Calculated properties

At the r2SCAN meta-GGA level, NaMn$_2$PbF$_9$ (C2/c, no. 15) shows a magnetic moment of 0.62 μB per atom.

At the GGA-PBEsol level, Li$_5$SbO (F$\bar{4}$3m, no. 216) shows an E$_f$ of -0.92 eV atom⁻¹.

According to GGA-PBEsol, HfNb$_3$N$_4$ (P$\bar{6}$m2, no. 187) (ε$_{biax}$ = -2.25% in the (10$\bar{1}$0) plane) has a density of states within about 0.2 eV of the Fermi energy of 0.200 states/eV per atom, an elastic strain energy of 24.88 meV per atom and a ⟨σ$_∥$⟩ (tension positive) of -16.73 GPa.

At the GGA-PBEsol level, BaSrZr$_2$O$_6$ (P4/mmm, no. 123) (+3.6% [100]/[001] shear strain) (remark: doubtful: the result may have an error that comes from the set-up or the analysis) shows a CBM effective mass of 0.48 m0.

At the GGA-PBEsol level, Li2FeCoO4 (P2/m) shows an atomic volume of 8.4 Å³/atom.

According to GGA-PBE, sodium wolframate (Cmcm, no. 63) has an atomic volume of 15.9 Å³/atom. Experiment gives Na2WO4 (Fd-3m) a volume of 13.59 Å³/atom (298 K, diffraction).

According to GGA-PBE, ScInAl$_2$N$_4$ (P2/m, no. 10) (ε$_{biax}$ = +2% in the (001) plane) has a lattice parameter along the a axis of 5.399 Å, a lattice parameter b of 3.146 Å, a unit cell dimension c of 5.346 Å, a mass per unit volume of 5.237 g/cm³, a mean distance to the closest neighbouring atom of 2.149 Å and a min. Al–1NN distance of 2.103 Å.

According to GGA-PBEsol, InScN2 (P3m1) has an E$_f$ of -0.89 eV atom⁻¹.

According to GW (G0W0@PBE), HfPtGe (F$\bar{4}$3m, no. 216) (same cell size and shape as TiPtGe) has a calculated minimum direct band gap of 2.720 eV.

According to HSE06@PBE, beta-NaFeO2-type zinc germanium dinitride (ε$_{biax}$ = -1% in the (001) plane) has a calculated band-gap energy of 3.05 eV. In experiments on unstrained ZnGeN2 (orthorhombic, Pna21), the band gap is 3.3 eV (direct).

At the PET-OMat-S (machine-learned potential) level, LaB2 (I4/mmm) shows a wavenumber of the lowest-lying optical phonon at the Brillouin zone centre (negative if imaginary) of 91.11 cm-1.

At the GGA-PBE level, a 2D form of InSbSeTe$_2$ (isotropic in-plane strain of +3%) (remark: doubtful) shows an ionization energy of 5.61 eV.

At the r2SCAN meta-GGA level, inverse spinel Zn2SnO4 (Imma) shows a lattice parameter along the a axis of 6.005 Å, a lattice parameter b of 6.247 Å, a unit cell dimension c of 8.696 Å, a mass per unit volume of 6.382 g/cm³ and a mean distance to the closest neighbouring atom of 2.020 Å. In experiments on Zn2SnO4 (spinel, Fd-3m), the density is 6.393 g/cm³ (X-ray density).

According to HSE06 hybrid DFT, calcium boride (Pm$\bar{3}$m, no. 221) (same cell size and shape as BaB$_6$) (remark: doubtful: the step to a band edge, which was taken from another method's bands, may not hold here) has a calculated minimum direct band gap of 0.665 eV. In experiments on unstrained CaB6 (cubic hexaboride, Pm-3m), the band gap is 1.15 eV (single crystal, ARPES combined with RIXS and x-ray absorption).

At the DFT-LDA level, FeMn$_2$CGa (P4/mmm, no. 123) (remark: doubtful: it includes the strain energy of another functional's geometry) shows an E$_f$ of -0.13 eV atom⁻¹.

According to PET-OMat-S (machine-learned potential), Pb5HgS6 (P-6m2) has a wavenumber of the lowest-lying optical phonon at the Brillouin zone centre (negative if imaginary) of 18.14 cm-1.

According to GGA-PBE, a 2D form of Al$_2$SeS (remark: doubtful) has a harmonic mean of the directional hole effective masses of 2.725 m0.

At the GGA-PBE level, PbFCl-type zirconium oxide sulfide (ε$_{biax}$ = +1.5% in the (001) plane) shows a lattice strain perpendicular to the (001) planes of -1.143 %.

At the GGA-PBEsol level, CuNi$_7$ (Fm$\bar{3}$m, no. 225) shows a density of states within about 0.2 eV of the Fermi energy of 1.379 states/eV per atom, a spin polarisation near the Fermi level of -73.40 %, a Voigt–Reuss–Hill shear modulus of 97.99 GPa, a Hill-averaged Young's modulus of 256.1 GPa, an elastic stiffness coefficient c$_{11}$ of 295.4 GPa and an elastic stiffness coefficient c$_{12}$ of 183.9 GPa.

At the Buckingham (force field) level, rutile titanium(IV) oxide (P4$_2$/mnm, no. 136) (ε$_{biax}$ = -0.75% in the (001) plane) shows an elastic strain energy of 1.646 meV per atom and a ⟨σ$_∥$⟩ (tension positive) of -3.505 GPa.

According to EAM (force field), TaCoCu (Imma, no. 74) has a wavenumber of the lowest-lying optical phonon at the Brillouin zone centre (negative if imaginary) of 62.17 cm-1.

According to r2SCAN meta-GGA, AgCuAl$_2$ (P4/mmm, no. 123) has a density of states within about 0.2 eV of the Fermi energy of 0.333 states/eV per atom and a Fermi-surface average of v$_F$ of 9.220 10⁵ m/s.

At the WC level, MnMoN$_2$ (P$\bar{6}$m2, no. 187) (same cell size and shape as WMoN$_2$) shows a magnetic moment of 0.85 μB per atom.

According to PET-OMat-S (machine-learned potential), InGaNAs (R3m, no. 160) (remark: without LO-TO splitting) has a maximum zone-center phonon frequency (no LO-TO splitting) of 569 cm-1.